Calculated properties

Ca2GdYLi4Pb4 in C2/m, no. 12 / DFT-r2SCAN / mean atomic volume 25.2 Å³ per atom
RbMnBr3 in P63/mmc / DFT-r2SCAN (remark: not the ground state) / mean atomic volume 31.8 Å³ per atom; vs measured: volume = 31.55 Å³/atom (diffraction)
Mg2MnIBr5 in Cm, no. 8 / SCAN+rVV10 / mean atomic volume 28.0 Å³ per atom
FeTa2S6 in Cm / HSE06+D3 / mean atomic volume 18.4 Å³ per atom
YScAlInN4 in P2/m, no. 10 / DFT-r2SCAN / mean atomic volume 11.7 Å³ per atom
Sr4CdInSn2 in Pmm2 / DFT-PBEsol / mean atomic volume 34.2 Å³ per atom
Ca3Rh in Pnma / SevenNet-l3i5 (machine-learned potential) / mean atomic volume 30.2 Å³ per atom
hafnium(IV) nitride in R-3m, no. 166 / DFT-PBEsol / mean atomic volume 11.8 Å³ per atom; vs measured: Hf3N4 (I-43d): volume = 10.75 Å³/atom (diffraction)
KBa2BiO5 in Immm / r²SCAN+D4 / mean atomic volume 18.7 Å³ per atom
Zr2Ni2Li in P4/mbm / DFT-r2SCAN / mean atomic volume 16.6 Å³ per atom
silver(II) oxide in P4_2/mmc, no. 131 / SevenNet-0 (machine-learned potential) / mean atomic volume 15.2 Å³ per atom; vs measured: AgO (C2/c): volume = 13.33 Å³/atom (diffraction)
Ti-Nb-In compound Ti2NbIn in Fm-3m, no. 225 / PET-OMAD-S (machine-learned potential) / mean atomic volume 17.4 Å³ per atom
Mn-Au-Cd-Ag compound MnAu6CdAg in Cm, no. 8 / DFT-PBEsol / mean atomic volume 16.9 Å³ per atom
RbCdSbBr3Cl3 in P1, no. 1 / DFT-PBEsol / mean atomic volume 34.5 Å³ per atom
Fe-Co-Ni compound FeCo4Ni7 in P-1, no. 2 / SevenNet-0 (machine-learned potential) / mean atomic volume 11.0 Å³ per atom
BaAu2SnS4 in I222 / PET-OMat-S (machine-learned potential) / mean atomic volume 27.7 Å³ per atom
Zn5S2SeTe2 in I-4m2, no. 119 / r²SCAN+rVV10 / mean atomic volume 23.3 Å³ per atom
KIn2F7 in Cmmm / DFT-PBEsol / mean atomic volume 15.1 Å³ per atom; vs measured: KIn2F7 (P21/m): volume = 14.44 Å³/atom (diffraction)
Si3CO8 in C2 / DFT-HSE06 / mean atomic volume 14.1 Å³ per atom
barium niobium chromium oxide Ba3Nb2CrO9 in P-3m1, no. 164 / r²SCAN+rVV10 / mean atomic volume 13.2 Å³ per atom
gallium arsenide in P4_2/mnm, no. 136 / GFN1-xTB (tight binding) / mean atomic volume 25.4 Å³ per atom; vs measured: GaAs (F-43m): volume = 22.59 Å³/atom (diffraction)
Ru-Ir compound Ru3Ir in P6_3/mmc, no. 194 / DFT-PBEsol / mean atomic volume 13.5 Å³ per atom
InAlGa3P3As2 in Cm, no. 8 / PET-MAD-S 1.6 (machine-learned potential) / mean atomic volume 22.3 Å³ per atom
TaWGe2Si2 in P4/mmm, no. 123 / DFT-PBEsol / mean atomic volume 14.6 Å³ per atom
TiCu7Au2 in C2/m / MACE-MPA-0 (machine-learned potential) / mean atomic volume 13.7 Å³ per atom
Ni-Rh-Ag-Cu compound Ni3RhAg2Cu6 in I4mm, no. 107 / DFT-PBEsol / mean atomic volume 12.2 Å³ per atom
CaMgNi2In4 in Amm2 / DFT-PBEsol / mean atomic volume 19.8 Å³ per atom
Ca-Zn compound Ca3Zn in Pnma, no. 62 / r²SCAN+rVV10 / mean atomic volume 33.9 Å³ per atom
Sr-Pd-Au-Zn compound Sr2PdAuZn2 in Pmc2_1, no. 26 / r²SCAN+D3(BJ) / mean atomic volume 22.4 Å³ per atom
Sc-Fe-Pd compound Sc2FePd in P4/mmm, no. 123 / SevenNet-0 (machine-learned potential) (remark: doubtful: it relaxed to a cell whose proportions differ from the given one's by over 8%) / mean atomic volume 16.5 Å³ per atom
YZnAsO in R-3m, no. 166 / SevenNet-0 (machine-learned potential) / mean atomic volume 17.8 Å³ per atom
La2Zn6SiGe in Amm2, no. 38 / DFT-HSE06 / mean atomic volume 19.4 Å³ per atom